Computed values

Compound & Space group & System & Functional & Volume [Å³ per atom] & expt. \\
\hline
ZnMn2TiO6 & R3 & +1.5% biaxial strain in the (0001) plane & r2SCAN+rVV10 & 10.2 & - \\
SrCa$_{2}$CuSi$_{2}$O$_{8}$ & P$\bar{3}$m1 & - & DFT (PBEsol) & 11.9 & - \\
InGa$_{6}$Sb$_{7}$ & R3m & - & DFT (PBEsol) & 29.4 & - \\
C16H8Br2N2O2 & P21/c & - & r2SCAN+rVV10 & 10.9 & volume = 11.51 Å³/atom (298 K, diffraction) \\
C$_{10}$H$_{15}$N$_{3}$O$_{8}$ & P1 & - & rVV10 & 8.5 & volume = 8.78 Å³/atom (291 K, diffraction) \\
Li2ZnSn & F-43m & - & MS0 & 16.4 & Li2ZnSn (Fm-3m): volume = 18.38 Å³/atom (diffraction) \\
La$_{4}$Ir$_{3}$Ge & Pmm2 & 3 GPa & DFT (r2SCAN) & 24.0 & - \\
Ir$_{3}$Ag$_{2}$Cu$_{2}$ & I4mm & - & DFT (r2SCAN) & 14.4 & - \\
C$_{10}$H$_{10}$Br$_{2}$N$_{2}$ & P$\bar{1}$ & 4 GPa & HSE06+D3(BJ) & 9.6 & - \\
alpha-MoO$_{3}$ & Pnma & biaxially strained by +1.6% in the (100) plane & r2SCAN+rVV10 & 12.4 & unstrained MoO3 (Pnma): volume = 12.69 Å³/atom (diffraction) \\
InAuSb & F-43m & - & OFR2 & 24.7 & - \\
Cr3WTi2C6 & C2/m & -3% uniaxial strain along [010] & PET-OMat-S (machine-learned potential) & 9.3 & - \\